Calculated properties

LiLaSn2O6 [Fm-3m] / GGA-PBE (remark: doubtful) / hole effective mass mh* harmonically averaged over directions 1.228 m_0
Ru5Ir [R32], -2% uniaxial strain along [11-20] / GGA-PBEsol / atomic volume 13.3 A^3/atom
Cu2PbGeSe4 [I-4], -4.5% biaxial strain in the (001) plane / GGA-PBE / energy difference ΔE with respect to the unstrained lattice 16.12 meV atom⁻¹ / direction-averaged in-plane stress σip (positive for tension) -2.269 GPa
2H-barium cobaltite [P63/mmc], +2% biaxial strain in the (0001) plane, other dimensions held / PET-OMat-S (machine-learned potential) / energy difference ΔE with respect to the unstrained lattice 6.967 meV atom⁻¹ / direction-averaged in-plane stress σip (positive for tension) 4.013 GPa
tin disulfide (SnS2), two-dimensional crystal / GGA-PBEsol / CBM depth below vacuum 5.21 eV
Al5P3As2 [Imm2] / GGA-PBEsol / lowest zone-center optical phonon frequency (negative if imaginary) 82.65 cm⁻¹
Sn7Si5 [P3m1], -1.2% uniaxial strain along [11-20] / GGA-PBEsol (remark: doubtful: the k-mesh, or the interpolation on it, may be too coarse) / mean density of states in a window of roughly ±0.4 eV centred on EF 0.203 states/eV per atom
cubic zirconium dioxide / GGA-PBE / lowest zone-center optical phonon frequency (negative if imaginary) 226.8 cm⁻¹
NbWS2Se2 [P3m1] / GFN1-xTB (tight binding) / atomic volume 17.6 A^3/atom
indium suboxide (In2O) [Pn-3m] / LDA / atomic volume 21.1 A^3/atom
MgEu2BSi2 [Fddd] / PBE+U / formation energy per atom -0.23 eV atom⁻¹
Sb2TaNbS8, two-dimensional crystal, +0.5% biaxial strain in its plane / PET-OMAD-S (machine-learned potential) (remark: without LO-TO splitting) / highest phonon wavenumber at q = 0 (without LO–TO splitting) 339 cm⁻¹
BiGa [Fm-3m] / vdW-DF-C09 (remark: without LO-TO splitting) / highest phonon wavenumber at q = 0 (without LO–TO splitting) 108 cm⁻¹
SnSi5C6 [P31m] / GGA-PBE / cell parameter a 5.493 angstrom / lattice parameter c 5.200 angstrom / ρ 4.048 g/cm³ / mean distance to the closest neighbouring atom 1.915 angstrom
HfSiC2 [P3m1], +1.5% shear strain between [1-100] and [0001] / GGA-PBE / calculated energy gap 1.07 eV
Zr3TiN4 [P4/mmm], +1.5% biaxial strain in the (001) plane / LDA (VWN) / mean density of states in a window of roughly ±0.2 eV centred on EF 0.383 states/eV per atom
gallium phosphide (GaP), two-dimensional crystal / r²SCAN+D4 / IP 5.53 eV
PbV3O4F6 [Fm-3m] / PBE+U / maximum spin magnetic moment on a single atom 1.120 Bohr magnetons
ferroelectric lithium tantalate [R3c] / SevenNet-l3i5+D3(BJ) (machine-learned potential) / atomic volume 10.6 A^3/atom; vs experimental value: volume 10.57 Å³/atom (293 K, diffraction)
Ba3Ti2SnO9 [Cmm2] / LAK (remark: doubtful) / hole effective mass mh* harmonically averaged over directions 1.211 m_0
MgCdZnTe3 [P3m1] / GGA-PBEsol / atomic volume 31.8 A^3/atom
Ge5SiP6 [Cm], -1.2% uniaxial strain along [100] / LDA (remark: doubtful: the gap is so narrow that the bands may be inverted) / electron effective mass 0.26 m_0
B2 AuCd [Pm-3m], +1.6% biaxial strain in the (001) plane / GGA-PBEsol / mean density of states in a window of roughly ±0.2 eV centred on EF 0.240 states/eV per atom / mean Fermi speed 15.08 10⁵ m/s / energy difference ΔE with respect to the unstrained lattice 0.275 meV atom⁻¹ / direction-averaged in-plane stress σip (positive for tension) 0.135 GPa
ZnCu2SnO4 [P4mm], at 6 GPa / rev-vdW-DF2 / mean density of states in a window of roughly ±0.2 eV centred on EF 0.341 states/eV per atom